Q: What does rSCAN give for Ge-I (at 8 GPa)?
A: The theoretical band gap Eg is 0.67 eV.

Task: estimate the GGA-PBEsol result for Ba2ZnTeO6 (space group Fm-3m) (+2% biaxial strain in the (001) plane).
Answer: E_strain 4.135 meV per atom and average in-plane normal stress (+ tensile, − compressive) 2.448 GPa

Q: What does vdW-DF-C09 give for B2 RuSi?
A: The average DOS within approximately ±0.2 eV of the Fermi level is 0.120 states/eV per atom.

Task: estimate the AM05 result for Ti3Mn3InSb (space group Amm2) (+2.4% biaxial strain in the (001) plane) (remark: doubtful).
Answer: average DOS within approximately ±0.2 eV of the Fermi level 0.881 states/eV per atom, spin polarisation near the Fermi level -11.01 % and maximum site-projected spin moment 2.511 Bohr magnetons

In experiments on CoFe2O4 (Fd-3m), the formation enthalpy is -1088.7 kJ/mol, or -1.6119 eV/atom (cubic, 298 K).
Q: What does GGA-PBEsol give for cubic CoFe2O4 (space group Fd-3m, cubic)?
A: The heat of formation is -1.10 eV/atom.

When ZrN (Fm-3m) is measured, the bulk modulus is 216 GPa (single crystal, from measured single-crystal elastic constants).
Task: estimate the LDA result for cubic ZrN.
Answer: bulk elastic modulus 285 GPa

Experiment gives unstrained SiO2 (P6222) a volume of 13.23 Å³/atom (diffraction).
Task: estimate the PET-OMat-S (machine-learned potential) result for high quartz (SiO2) (+4.5% uniaxial strain along [1-100]).
Answer: volume per atom 14.2 Å^3/atom

Experiment gives unstrained CdTe (F-43m) a volume of 34.01 Å³/atom (diffraction).
Q: What does MACE-MPA-0 (machine-learned potential) give for sphalerite-type CdTe (-1.6% uniaxial strain along [001])?
A: The volume per atom is 36.7 Å^3/atom.

Task: estimate the GGA-PBEsol result for tetragonal BaSr2Sn3O9 (space group P4/mmm, tetragonal) (-3% biaxial strain in the (001) plane).
Answer: CBM effective mass 0.22 m₀

Task: estimate the RPBE result for Li3Al2 (space group R-3m).
Answer: average DOS within approximately ±0.2 eV of the Fermi level 0.200 states/eV per atom

Task: estimate the SevenNet-l3i5 (machine-learned potential) result for tetragonal Ga4Sb3Bi (space group P-4m2, tetragonal).
Answer: bulk elastic modulus 24 GPa

Q: What does GGA-PBE give for tetragonal Ba2Mg3MnCd4 (space group P4/nmm, tetragonal)?
A: The heat of formation is -0.11 eV/atom.

Q: What does GGA-PBE give for tetragonal HfAgSi2 (space group P4/nmm, tetragonal)?
A: The theoretical band gap Eg is 0.00 eV.

Task: estimate the GGA-PBEsol result for AlGaSnO5 (space group P2/m).
Answer: harmonic mean of the directional hole effective masses 3.944 m₀

Q: What does GGA-PBEsol give for rhombohedral ordered LiTa0.5Nb0.5O3 (space group R3, rhombohedral) (remark: doubtful)?
A: The CBM effective mass is 1.21 m₀.

Q: What does HSE06@PBE give for MgCdS2 (space group R3m) (+2% biaxial strain in the (0001) plane)?
A: The theoretical min. direct gap is 2.846 eV.

Task: estimate the PET-OMAD-S (machine-learned potential) result for BiTe (space group Fm-3m) (+1% biaxial strain in the (110) plane).
Answer: minimum optical phonon frequency ω_min at the Γ point (imaginary modes negative) 100.7 cm^-1

Q: What does GGA-PBEsol give for orthorhombic B3P2As (space group Cmc21, orthorhombic) (remark: doubtful)?
A: The mean clamped-ion dielectric constant is 9.496 and the n∞ (orientational average) is 3.082.

Task: estimate the LDA result for tetragonal La2FeAlO6 (space group P4/mmm, tetragonal) (at 5 GPa) (remark: doubtful).
Answer: magnetic moment 0.25 μ_B/atom

Q: What does MACE-MPA-0 (machine-learned potential) give for orthorhombic MgLiP (space group Pnma, orthorhombic) (remark: without LO-TO splitting)?
A: The highest-frequency Γ mode without LO–TO splitting is 406 cm^-1.

Task: estimate the LDA result for trigonal Ge2SbGaTe5 (space group P3m1, trigonal) (-1.2% biaxial strain in the (0001) plane) (remark: doubtful: the k-mesh, or the interpolation on it, may be too coarse).
Answer: average DOS within approximately ±0.2 eV of the Fermi level 0.324 states/eV per atom

Q: What does HSE06@PBE give for In3GaAl2N6 (space group P3m1) (+1.5% biaxial strain in the (10-10) plane, other dimensions held)?
A: The theoretical band gap Eg is 1.10 eV.

Q: What does EAM (force field) give for orthorhombic Ti4AgCu3 (space group Amm2, orthorhombic) (-1% biaxial strain in the (001) plane) (remark: doubtful: it relaxed to a cell whose proportions differ from the given one's by over 8%)?
A: The volume per atom is 15.7 Å^3/atom.

Task: estimate the PET-MAD-S 1.6 (machine-learned potential) result for trigonal ordered Ga0.5Al0.5BN2 (space group P3m1, trigonal).
Answer: volume per atom 8.4 Å^3/atom